Simulation summary

* AlZnTi in P6₃/mmc: LDA volume 14.7 Å³ per atom
* C₂₄H₁₅F₆O₈BiS₈ in P1̄: rVV10 volume 11.4 Å³ per atom
* SnCoCd₂ in P6₃/mmc: r2SCAN formation energy 0.16 eV per atom
* Sb₂Si₃S₉ in P6₃/m, -1% biaxial strain in the (0001) plane: r2SCAN+D3(BJ) hole mass (harmonic mean over directions) 2.991 m_e, energy relative to the unstrained cell 0.999 meV/atom, mean in-plane stress, positive in tension -0.587 GPa
* Al₂Ta in Pnma: AM05 (remark: doubtful: it includes the strain energy of another functional's geometry) energy relative to the P6422 structure -219.0 meV/atom
* Fe2Co in P-3m1, -2.4% biaxial strain in the (0001) plane: TM density of states within about 0.2 eV of the Fermi level 0.572 states/eV per atom, mean Fermi velocity 4.525 10⁵ m/s, spin polarisation near the Fermi level -36.42 %, largest spin moment on one atom 2.497 μB
* InCo₇ in Fm3̄m, at 7.5 GPa: PBEsol+DMFT largest lasting moment of a d shell in the paramagnet 0.715 μB, largest instantaneous moment of a d shell 1.634 μB, mass enhancement of the quasiparticles 2.092
* Rh5Ag in Cmmm: r2SCAN+rVV10 formation energy 0.19 eV per atom
* Au₃CoKC₆N₆ in P312: PBEsol (remark: doubtful: the run may have ended in a false, metastable or unconverged electronic or spin state) volume 17.1 Å³ per atom [expt.: volume = 18.54 Å³/atom (diffraction)]
* TiHf₂SiC₄ in P3m1, P3m1 order with 10% unlike pairs: HSE06 volume 13.7 Å³ per atom
* ZrTaC₂ in C2/m: r2SCAN volume 12.0 Å³ per atom
* MoV₂S₈ in Cmm2, at 1.5 GPa: r2SCAN+D3(BJ) volume 24.3 Å³ per atom
* Y₂S₂Te in I4/mmm, on the lattice of Bi2S2Te: PBEsol (remark: doubtful: the gap is so narrow that the bands may be crossed or inverted) theoretical band gap 0.04 eV
* Pb₃MgSe₃Te in Pmm2: LDA onset of strong absorption (10 per μm) 1.316 eV, reflectance at 589 nm 57.70 %, refractive index at 589 nm 5.816, extinction coefficient at 589 nm 2.924, refractive index at 193 nm 1.349, extinction coefficient at 193 nm 1.609
* PbSi₃CGe₃ in P3m1: LDA (remark: doubtful: it includes the strain energy of another functional's geometry) formation energy 0.34 eV per atom
* AlSc₃O₆ in R3: SevenNet-l3i5 (machine-learned potential) elastic constant C44 85.45 GPa, Poisson's ratio (Hill average) 0.296, longitudinal speed of sound in a polycrystal 8.657 km/s, transverse speed of sound in a polycrystal 4.657 km/s, elastic Debye temperature 694.3 K